Formula  Space group  System  Functional  Remark  Result  observed
tetragonal Al5Ni2CoRu2 (110)  P4mm, tetragonal  6.2 Å thick film  HSE06 hybrid DFT  -  E_vac − E_F 4.87 eV  -
Sr3TiRuO7  I4mm  neutral O vacancy (next to 2 Ru), 48-atom cell, from the pure elements  SevenNet-0 (machine-learned potential)  -  defect formation energy 3.33 eV  -
chalcopyrite copper aluminum diselenide  I-42d, tetragonal  Te_{Al}, 1 out of 8  AM05  doubtful  total spin magnetic moment of the cell 0.332 Bohr magnetons; maximum atom-resolved spin moment 0.066 Bohr magnetons  -
VMo4GeSi2  I4/mcm  (101) surface, 8.6 Å film  DFT (PBEsol)  -  computed bandgap 0.00 eV  -
hexagonal Al2Cu3Ti  P6_3/mmc, hexagonal  -  r2SCAN meta-GGA  -  a-axis lattice constant 4.103 angstrom; lattice parameter c 11.10 angstrom; density 6.002 g/cm³; average nearest-neighbor distance 2.491 angstrom; shortest interatomic contact 2.422 angstrom  -
trigonal MoSi7C8  P3m1, trigonal  B_{C} (site 2 of 8), B doping level: 12.5%  MN12-SX  -  near-Fermi-level density of states (DOS, window half-width ≈ 0.4 eV) 0.111 states/eV per atom  -
rhombohedral In2Au4Sb (11-20)  R-3m, rhombohedral  5.4 Å thick film  HSE06 hybrid DFT  -  E_vac − E_F 4.48 eV  -
rhombohedral Hf5N4 (10-11)  R-3m, rhombohedral  8.2 Å thick film  DFT (PBEsol)  -  E_vac − E_F 3.93 eV  -
trigonal TiWSi3C5  P3m1, trigonal  V_{Si}^× (site 3 of 3), 40-atom supercell, referenced to the pure elements  r2SCAN meta-GGA  -  defect formation energy 4.96 eV  -
Tl3SCl  C2/m  Ca substituting for Tl (next to 3 S), 1 in 18  HSE06 hybrid DFT  doubtful: it includes the strain energy of another functional's geometry  energy of substitution -1.76 eV  -
trigonal IrNaRb2Br6  P-3m1, trigonal  -  MS0  doubtful: it includes the strain energy of another functional's geometry  formation energy -1.28 eV per atom  -
Co2PtNi  I4/mmm  (100) surface, 7.2 Å film  r2SCAN meta-GGA  -  near-Fermi-level density of states (DOS, window half-width ≈ 0.2 eV) 0.917 states/eV per atom; spin polarization P close to the Fermi level -71.42 %; maximum atom-resolved spin moment 2.210 Bohr magnetons  -
orthorhombic GaMgSr  Pnma, orthorhombic  -  PET-OMat-S (machine-learned potential)  -  isotropic shear modulus μ (Hill approximation) 15.85 GPa; E_VRH 40.53 GPa; highest Gamma-point phonon wavenumber of the calculated cell 198.2 1/cm; ν_H 0.279; polycrystalline longitudinal sound velocity 3.788 km/s; shear sound speed (polycrystalline) 2.098 km/s  -
trigonal discandium carbide  P-3m1, trigonal  Li_{Sc}, 1 out of 18  vdW-DF2  -  near-Fermi-level density of states (DOS, window half-width ≈ 0.4 eV) 0.801 states/eV per atom  -
rhombohedral HfSeH2  R3m, rhombohedral  V_{H}^× (site 2 of 2), 32-atom supercell, referenced to the pure elements  PET-OMat-S (machine-learned potential)  -  defect formation energy 0.35 eV  -
GeSi7  I-42m  -  r2SCAN meta-GGA  -  a-axis lattice constant 5.463 angstrom; lattice parameter c 10.94 angstrom  -
monoclinic PtHf3S4Te4  P2/m, monoclinic  2D slab, 2 layers thick  r²SCAN+D3(BJ)  -  near-Fermi-level density of states (DOS, window half-width ≈ 0.2 eV) 0.276 states/eV per atom  -
HfTi2C2  R-3m  (11-20) surface, 9.4 Å film  r²SCAN+SOC  doubtful: it includes the strain energy of another functional's geometry  surface formation energy 2.96 J/m^2  -
LaCu2GeSi  I4mm  neutral Cu-on-La antisite, 25-atom cell, from the pure elements  HSE06 hybrid DFT  doubtful: it includes the strain energy of another functional's geometry  defect formation energy 5.10 eV  -
rhombohedral silver indium selenide  R-3m, rhombohedral  Be_{In}, 1 out of 7  DFT (PBEsol)  -  near-Fermi-level density of states (DOS, window half-width ≈ 0.4 eV) 0.322 states/eV per atom  -
NaCl-type barium polonide  -  -  PBEsol+D3  -  isotropic shear modulus μ (Hill approximation) 17.39 GPa; E_VRH 44.31 GPa; second-order elastic constant C11 86.40 GPa; second-order elastic constant C12 5.90 GPa; second-order elastic constant C44 9.12 GPa; ν_H 0.274  -
cubic Sn2Ir  Fm-3m, cubic  -  r²SCAN+SOC  -  mean atomic volume 21.5 Å³ per atom  volume 21.22 Å³/atom (diffraction)
monoclinic Ni3CaSb2 (100)  C2/m, monoclinic  21.3 Å thick film  DFT-LDA  -  near-Fermi-level density of states (DOS, window half-width ≈ 0.2 eV) 0.723 states/eV per atom  -
ZrSnS3Se  P1  W substituting for Sn (5-fold site), 1 in 4  r2SCAN meta-GGA  -  near-Fermi-level density of states (DOS, window half-width ≈ 0.4 eV) 0.161 states/eV per atom  -